crystal & symmetry & system & method & remark & result & observed \\
\hline
SrO2 & Cmcm & -2% uniaxial strain along [100] & r2SCAN+D4 & - & volume 17.1 Å³/atom & unstrained SrO2 (I4/mmm): volume 13.76 Å³/atom (diffraction) \\
Hf1 Mo1 Si6 Ti1 & P2 & - & optPBE-vdW & - & formation energy -0.38 eV/atom & - \\
Br3 Cl1 F4 Rb2 Sc2 & I4mm & under biaxial strain of -3% in the (001) plane & DFT-PBEsol & without LO-TO splitting & highest zone-center phonon frequency 654 cm-1 & - \\
Al5 C3 N1 & P6$_{3}$mc & under biaxial strain of +3% in the (10-10) plane & evGW0@r2SCAN & - & calculated smallest direct gap 2.484 eV & - \\
Ag1 Au1 Ba1 Ca1 & Amm2 & - & PET-OMAD-S (machine-learned potential) & without LO-TO splitting & highest zone-center phonon frequency 151 cm-1 & - \\
Cs2CaS2 & Ibam & - & HSE12 & - & highest zone-centre vibration of the computed cell 305.9 cm⁻¹ & - \\
ordered Cd$_{0.25}$Hg$_{0.25}$Zn$_{0.5}$S & Cm & - & hybrid DFT (HSE06) & - & calculated band gap 2.03 eV & - \\
Be1 Mg3 Se2 Te2 & R3m & - & PET-OMat-S+D3(BJ) (machine-learned potential) & - & volume 26.5 Å³/atom & - \\
Au1 Ba2 Na1 O4 & P4/mmm & - & CAM-B3LYP & - & lowest optical phonon at the zone centre (negative if imaginary) 65.48 cm⁻¹ & - \\
Mg2 N1 Sc6 & Fm-3m & - & DFT (LDA) & - & formation energy -0.52 eV/atom & - \\
Ta2Nb2Mo3Pt & Pmmm & - & hybrid DFT (HSE06) & - & volume 16.5 Å³/atom & - \\
Cu1 Ir1 Ti4 & P4/mmm & - & hybrid DFT (HSE06) & - & formation energy -0.47 eV/atom & - \\
Pd1 Sn1 Zr1 & P6$_{3}$mc & - & PET-OMAD-S (machine-learned potential) & without LO-TO splitting & highest zone-center phonon frequency 205 cm-1 & - \\
Co1 La2 Ni1 O6 & R-3 & - & r2SCAN+SOC & - & net magnetic moment 0.29 μB/atom & - \\
F1 Li2 O2 Sc1 & P-3m1 & - & DFT-PBEsol & - & lowest optical phonon at the zone centre (negative if imaginary) 128.3 cm⁻¹; mean electronic relative permittivity 3.455; long-wavelength refractive index (mean over directions) 1.859; birefringence (extraordinary less ordinary index) -0.255 & - \\
cubic perovskite cesium cadmium chloride & - & - & DFT (r2SCAN) & - & formation energy -1.77 eV/atom & CsCdCl3 (6-layer polytype, P63/mmc): formation enthalpy -873 kJ/mol (powder, 298.1 K, solution calorimetry) \\